We ran DFT (LDA) on Ga₂PAs (P4̄m2) and found that its volume is 20.8 Å³ per atom.
When Li₂ScTaS₄ (P2/m) (uniaxial [010] strain of +1.5%) is calculated with PET-MAD-S 1.6 (machine-learned potential), the volume is 16.9 Å³ per atom.
We ran DFT-PBEsol on In5GaSb6 (Pm) (+2.4% uniaxial strain along [010]) and found that its volume is 34.0 Å³ per atom.
When Hg₂Mg₃S₄Se (R3m) (-1% isotropic strain within the (0001) plane) is calculated with PW91, the volume is 25.1 Å³ per atom.
We ran DFT (LDA) on InAlGaAs₃ (Cm) and found that its volume is 24.0 Å³ per atom.
We ran PBE+D3(BJ) on Ga₂TeSe (P6̄m2) (at 1 GPa) and found that its volume is 26.4 Å³ per atom.
We ran rev-vdW-DF2 on Ga6N5As (R32) (at 4.5 GPa) and found that its volume is 13.9 Å³ per atom.
We ran DFT-PBEsol on TiNbMoSi6 (P2) (-1.2% biaxial strain in the (001) plane) and found that its volume is 13.5 Å³ per atom.
When PtSn₄ (Ccce) is calculated with AM05, the volume is 23.3 Å³ per atom. As measured, it has a volume of 23.39 Å³/atom (diffraction).
When C (Fd-3m) is calculated with PBE+D3, the volume is 5.7 Å³ per atom. Measurements on it find a volume of 5.67 Å³/atom (323 K, diffraction).
We ran DFT-PBEsol on MgScGaSnN4 (Pm) (+3.6% biaxial strain in the (100) plane) and found that its volume is 13.7 Å³ per atom.
We ran DFT-PBE on SiNbN₂ (I4₁/amd) and found that its volume is 10.0 Å³ per atom.